crystal & symmetry & system & theory & remark & result & observed \\
\hline
LiAlS2 & #122 & - & HISS & - & calculated smallest direct gap 5.014 eV & - \\
Cd2Mg2S3Se & Pmm2 & at 2 GPa & DFT-r2SCAN & - & V/N 24.0 Å3/atom & - \\
Sb2Se & P4/nmm & - & DFT (LDA) & - & V/N 25.2 Å3/atom & - \\
Ba2CuAu & #160 & - & DFT-PBEsol & - & ρ(300 K) 29.6 micro-ohm cm & - \\
Z phase (TaCrN) & - & - & MACE-MPA-0 (machine-learned potential) & without LO-TO splitting & highest-frequency Γ mode without LO–TO splitting 408 cm-1 & - \\
A15 Nb3Si & Pm-3n & - & optB88-vdW & - & formation energy from the elements -0.29 eV/atom & - \\
AlIr2Sn2 & P-3m1 & - & DFT-r2SCAN & - & (ρλ)_c 34.05 10⁻¹⁶ Ω m² & - \\
TaNb2W2Mo & #65 & - & DFT-PBEsol & - & electronic DOS in a window of about ±0.2 eV centered on the Fermi energy 0.671 states/eV per atom; G_Hill 86.80 GPa; polycrystalline Young's modulus (Hill) 233.2 GPa; orientationally averaged unscreened plasma frequency 7.673 eV; orientation-averaged ρλ product 6.991 10⁻¹⁶ Ω m²; Hill-averaged Poisson ratio 0.343 & - \\
PdAg3N & #221 & - & SevenNet-l3i5 (machine-learned potential) & without LO-TO splitting & highest-frequency Γ mode without LO–TO splitting 597 cm-1 & - \\
TiPtSi & Pnma & - & PET-OMAD-S (machine-learned potential) & without LO-TO splitting & highest-frequency Γ mode without LO–TO splitting 435 cm-1 & - \\
CoPtNiAl3 & #99 & - & MACE-MPA-0 (machine-learned potential) & - & G_Hill 61.26 GPa; polycrystalline Young's modulus (Hill) 165.7 GPa; stiffness matrix element C11 243.9 GPa; stiffness matrix element C12 149.6 GPa; stiffness matrix element C13 173.6 GPa; stiffness matrix element C33 207.4 GPa & - \\
AgZn2AlSeS3 & #8 & - & DFT-r2SCAN & - & formation energy from the elements -0.91 eV/atom & - \\
PbO & #225 & - & DFT-HSE06 & - & V/N 17.6 Å3/atom & PbO (P4/nmm): volume 19.83 Å³/atom (295 K, diffraction) \\
NbFeSb & #216 & -3% biaxial strain in the (001) plane & M11 & - & calculated smallest direct gap 6.953 eV & - \\
B4PAs2Sb & Pmm2 & -0.5% biaxial strain in the (100) plane & PET-OMat-S (machine-learned potential) & - & average κ_L at 300 K 188.2 W/m·K; Tr(κ_L)/3 at 300 K with zero isotopic mass variance 216.7 W/m·K & - \\
SrTiP2O8 & #12 & - & r2SCAN+D3(BJ) & - & calculated smallest direct gap 3.072 eV & - \\
hexagonal-diamond Ge & P63/mmc & +0.8% biaxial strain in the (0001) plane & DFT-PBEsol & - & V/N 23.1 Å3/atom & unstrained Ge (Fd-3m): volume 22.64 Å³/atom (298 K, diffraction) \\
Au2SiSb & #160 & - & HISS+SOC & - & electronic DOS in a window of about ±0.2 eV centered on the Fermi energy 0.387 states/eV per atom; average Fermi velocity 9.677 10⁵ m/s & - \\
ordered WSe1.25Te0.75 & #156 & - & GAM & - & calculated smallest direct gap 0.524 eV & - \\
SrGeSSe & #123 & - & DFT-PBEsol & - & lowest ω_opt(Γ) (< 0 if imaginary) -181.7 cm-1 & - \\
FeCr2S4 & #12 & at 12 GPa & DFT-PBEsol & - & electronic DOS in a window of about ±0.2 eV centered on the Fermi energy 0.550 states/eV per atom & - \\
KInSi & #187 & on the lattice of KGaSi & r2SCAN+D3(BJ) & - & calculated band gap 0.00 eV & - \\
rock-salt PbSe & Fm-3m & -2.4% biaxial strain in the (110) plane & DFT (LDA) & without LO-TO splitting & highest-frequency Γ mode without LO–TO splitting 86 cm-1 & unstrained PbSe (Fm-3m): zone-centre TO phonon 44 cm⁻¹ (300 K) \\
ordered LaPdZn0.5Hg0.5Ga2 & #21 & - & DFT-HSE06 & - & formation energy from the elements -0.73 eV/atom & - \\